First-principles data

At the PBEsol level, Y3TaS7 [Cmcm, #63] shows a formation energy of -1.68 eV per atom.
According to EAM (force field), TiCo2Al2 [I4/mmm, #139] (remark: doubtful: it relaxed to a cell whose proportions differ from the given one's by over 8%) has a volume of 14.4 Å³ per atom.
According to PBEsol+D3, K5H4Br [Immm] has a formation energy of -0.67 eV per atom.
According to r2SCAN+rVV10, La4Pt2Cu3Ag3 [Fmm2, #42] (remark: doubtful: the cell and its end members may not have kept one structure) has an energy of mixing from La2PtCu3 and La2PtAg3 in the Pmm2 structure of 17.99 meV/atom.
At the MACE-MPA-0 (machine-learned potential) level, PtFe2 [Fm-3m] shows a lowest optical phonon at the zone centre (negative if imaginary) of 191.2 cm⁻¹.
In experiments on KTaO3 (Pm-3m), the highest zone-centre phonon is 546 cm⁻¹ (single crystal, 300 K, hyper-Raman scattering). At the PBEsol level, cubic KTaO3 (remark: without LO-TO splitting) shows a highest zone-center phonon of 528 cm⁻¹.
At the GFN1-xTB (tight binding) level, Ga3BP4 [R3m, #160] (remark: without LO-TO splitting) shows a highest zone-center phonon of 645 cm⁻¹.
According to r2SCAN, Rb2InLaS4 [P2/m, #10] has a volume of 28.3 Å³ per atom.
According to LDA, PbZnSSe [P63mc] (at 3 GPa) has a volume of 22.8 Å³ per atom.
At the PBEsol+D4 level, In2Al2PAs3 [P-4m2] (-1% biaxial strain in the (110) plane) shows a volume of 24.0 Å³ per atom.
At the HSE06 level, SnSb2Te4 [R-3m, #166] (-1.5% uniaxial strain parallel to [1-100]) shows a calculated smallest direct gap of 0.530 eV.
At the PBEsol level, karelianite (V2O3) (-1% (11-20) biaxial strain) (remark: without LO-TO splitting) shows a highest zone-center phonon of 647 cm⁻¹.